DFT results

1. ZrTaC2 in Fd-3m: MACE-MPA-0 (machine-learned potential) energy relative to the R-3m order -1.908 meV/atom
2. Se in P3_121, +2.4% shear strain between [0001] and [11-20]: r2SCAN computed smallest direct gap 0.670 eV [experimental value: unstrained Se (P3221): smallest direct gap = 1.95 eV (at an unstated temperature)]
3. zinc-blende HgTe: r2SCAN density 7.658 g/cm³, mean distance to the nearest neighbour 2.848 Å, lattice constant a 6.578 Å, mean distance from the Te site to its 4 nearest neighbours 2.848 Å [experimental value: density = 8.12 g/cm³ (zincblende, 300 K), a = 6.43 Å (300 K)]
4. Ge2ZrHfO6 in P4/mmm: PBE volume 14 Å³ per atom
5. PtMoS4 in P-6m2: PBEsol density of states within about 0.2 eV of the Fermi level 0.536 states/eV per atom
6. NbHfN2 in P-6m2: RPBE volume 11 Å³ per atom
7. SnSi7C8 in P3m1, +1.6% biaxial strain in the (0001) plane: HSE06@PBE computed smallest direct gap 3.726 eV
8. Nb3CrS6 in P6_322, +1.5% biaxial strain in the (10-10) plane, other dimensions held: PBEsol (remark: doubtful) net moment 0.3 μB per atom [experimental value: Nb3CrS6 (P6322): net moment = 0.29 μB/atom (give or take 0.1, with its helix polarised by a field, at a low temperature, by magnetometry, on a single crystal)]
9. Sb2Te3 in R-3m, at 6 GPa: PBE+D4 computed band gap 0.0 eV [experimental value: Sb2Te3 (tetradymite, R-3m) at ambient pressure: band gap = 0.3 eV (298 K)]
10. InBAs2 in R3m: PBEsol energy of formation 0.3 eV per atom
11. Zr2HfMg in Pmm2, at 8 GPa: SCAN density of states within about 0.2 eV of the Fermi level 0.990 states/eV per atom, mean Fermi velocity 2.283 10⁵ m/s
12. Mo2W2S5Se3 in P3m1: PW91 computed smallest direct gap 1.077 eV
13. Ge3C in P3m1: PET-OMAD-S (machine-learned potential) volume 18 Å³ per atom
14. corundum V2O3 in R-3c, -3% biaxial strain in the (10-10) plane: MACE-MPA-0 (machine-learned potential) volume 10 Å³ per atom [experimental value: unstrained V2O3 (R-3c): volume = 9.86 Å³/atom (diffraction)]
15. Ti2LaNaO6 in I-42m, +1.2% biaxial strain in the (001) plane: PBEsol strain normal to the (001) plane -0.804 %
16. PbZnCdGeO6 in R3: MACE-MPA-0 (machine-learned potential) (remark: without LO-TO splitting) top optical phonon 566 cm⁻¹